First-principles data

1. TiVMo₂O₆ (R3), +2.4% (0001) biaxial strain: PET-OMat-S (machine-learned potential) strain energy 10.03 meV atom⁻¹, average in-plane stress (tensile positive) 5.685 GPa
2. EuOH (R3̄m), -4.5% (0001) biaxial strain: PBEsol+SOC net spin moment 2.0 μ_B/atom
3. rhombohedral KNbO₃ (R3m), -0.5% (101̄0) biaxial strain: r²SCAN V/N 13 Å³ per atom [observed: unstrained KNbO3 (P4mm): volume 12.98 Å³/atom (diffraction)]
4. InB₃N₃P (R3m): r²SCAN lowest optical phonon frequency at Γ (imaginary shown as negative) 93.63 1/cm
5. SrAlInSnO₆ (R3): SevenNet-l3i5 (machine-learned potential) compression modulus 135 GPa
6. Ni₆SiAs (P4/mmm), same cell size and shape as Ni₆SiSb: vdW-DF-C09 (remark: doubtful: the average over energy may be far from the value at the Fermi level itself, and can even change the other way) near-Fermi-level density of states (DOS, window half-width ≈ 0.2 eV) 0.692 states/eV per atom
7. GeSi3C3Sn (Amm2): HISS calculated E_gap 0.0 eV
8. Pb₃Si₂C₃ (Fmm2): TM V/N 19 Å³ per atom
9. ordered AlP₀.₅Sb₀.₅ (R3m), +2.25% uniaxial deformation along [0001], cell otherwise fixed: HSE06 average nearest-neighbor distance 2.489 Å, shortest Al–neighbor distance in the first coordination shell 2.403 Å, maximum first-shell Al–neighbour separation r_max 2.700 Å
10. ZnB2O4 (Cccm): PBEsol ΔHf -2.0 eV per atom
11. InGa₃BNP₄ (Cm): HSE06 crystallographic density Dx 4.520 g cm⁻³, average nearest-neighbor distance 2.084 Å, unit-cell edge length a 12.00 Å, b 3.648 Å, cell parameter along the c axis 9.085 Å, lattice parameter β (conventional cell) 119.2 deg
12. BaSn₃O₄ (P6̄2c): PBEsol directionally averaged hole effective mass (harmonic mean) 0.803 m_0, polycrystalline shear modulus in the Voigt-Reuss-Hill approximation 21.67 GPa, VRH-averaged elastic modulus E 55.36 GPa, elastic constant C11 54.11 GPa, elastic constant C12 33.70 GPa
13. AlAs (P4₂/mnm): LDA V/N 24 Å³ per atom [observed: AlAs (F-43m): volume 22.67 Å³/atom (diffraction)]
14. CaMgRh₂O₂ (Fmmm): HISS V/N 14 Å³ per atom
15. Sb₄Se₄I₃Cl (Cm): rVV10 V/N 33 Å³ per atom
16. Ga2AlB2Sb5 (Cm): HSE06 ΔHf 0.1 eV per atom
17. Hf₂In₂N (R3̄m), same cell size and shape as Ti₂In₂N: PBEsol (remark: without LO-TO splitting) highest-frequency Γ mode without LO–TO splitting 629 1/cm
18. Cr3N (P6322): PBEsol near-Fermi-level density of states (DOS, window half-width ≈ 0.2 eV) 0.937 states/eV per atom
19. Ni₂PdGe (P4/mmm): HSE06 near-Fermi-level density of states (DOS, window half-width ≈ 0.2 eV) 0.263 states/eV per atom, ⟨vF⟩ 2.406 10⁵ m/s
20. Ti₂Nb₂N₃ (I4/mmm), same cell size and shape as Ti₂Mo₂N₃: HSE06 near-Fermi-level density of states (DOS, window half-width ≈ 0.2 eV) 0.363 states/eV per atom
21. Mg₄BrClI₆ (Cm): PET-OMAD-S+D3(BJ) (machine-learned potential) V/N 29 Å³ per atom
22. SnPb₂SSe₂ (P3̄m1): LAK calculated minimum direct energy gap 0.801 eV
23. MgLaAuGe₂ (I4̄m2): HSE03 V/N 21 Å³ per atom
24. Hf3TiRh2 (P4/mmm): HSE06 calculated E_gap 0.0 eV